Compound & Symmetry & System & Method & Remark & Result & expt. \\
\hline
In$_4$As$_3$S & I$\bar{4}$2m & - & r²SCAN & - & resistivity at 300 K (a) 44 μΩ cm; resistivity at 300 K (c) 49 μΩ cm & - \\
lanthanum platinum oxide (La$_2$Pt$_2$O$_7$) & Fd$\bar{3}$m & - & r²SCAN & - & mean phonon frequency (La) 141 cm-1; mean phonon frequency (Pt) 186 cm-1; mean phonon frequency (O) 437 cm-1 & - \\
VN & I41md & at 300 K & r²SCAN & - & median free path (heat carriers) 98 nm; median speed (heat carriers) 6.0 km/s; median lifetime (heat carriers) 18 ps & - \\
zirconium diarsenide & Pnma & - & r²SCAN + SOC & The undoped crystal's own electrons and holes change the coefficient by 10 μV/K or more up to 10²⁰ per cm³ at 300 K, up to 10²¹ at 600 K and up to 10²¹ at 900 K, and the second set's often at heavier doping and lower temperature too. Those values, of which some even have their sign reversed, hang on the overlap, and on giving electrons and holes the same relaxation time. r2SCAN can close a real gap. HSE06 gives these bands no gap & undoped conductivity over relaxation time (300 K) 64 ×10¹⁸ per Ω m s; undoped conductivity over relaxation time (600 K) 67 ×10¹⁸ per Ω m s; undoped conductivity over relaxation time (900 K) 73 ×10¹⁸ per Ω m s & - \\
cotunnite-type stannous chloride & Pnma & - & r²SCAN+rVV10 & - & volume 26.2 Å³/atom & volume 26.49 Å³/atom (diffraction) \\
lanthanum silver sulfide (LaAg$_3$S$_3$) & R$\bar{3}$ & - & r²SCAN & - & vibrational free energy (50 K) 24 meV/atom; vibrational free energy (100 K) 17 meV/atom; vibrational free energy (200 K) -10 meV/atom; vibrational free energy (298 K) -48 meV/atom; vibrational free energy (600 K) -208 meV/atom; vibrational free energy (1000 K) -479 meV/atom & - \\
calcium aluminum arsenide (Ca$_3$AlAs$_3$) & Pnma & hole-type charge carriers & r²SCAN + SOC & The undoped crystal's own electrons and holes change the coefficient by 10 μV/K or more up to 10¹⁸ per cm³ at 900 K, and the second set's often at heavier doping and lower temperature too. Those values hang on the gap, and on giving electrons and holes the same relaxation time. r2SCAN usually makes a gap too narrow. HSE06 gives these bands a gap of 1.26 eV & Seebeck coefficient at 900 K (doping 1e+18 per cm³) 561 μV/K; Seebeck coefficient at 900 K (doping 1e+19 per cm³) 440 μV/K; Seebeck coefficient at 900 K (doping 1e+20 per cm³) 253 μV/K; Seebeck coefficient at 900 K (doping 1e+21 per cm³) 113 μV/K & - \\
La2OTe2 & Ibam & - & r²SCAN+rVV10 & - & highest phonon frequency 408 cm-1; highest longitudinal phonon frequency at gamma 402 cm-1; mean phonon frequency 145 cm-1; Debye temperature of the mean phonon frequency 279 K; widest phonon gap 72 cm-1; zero point energy 27.0 meV/atom & - \\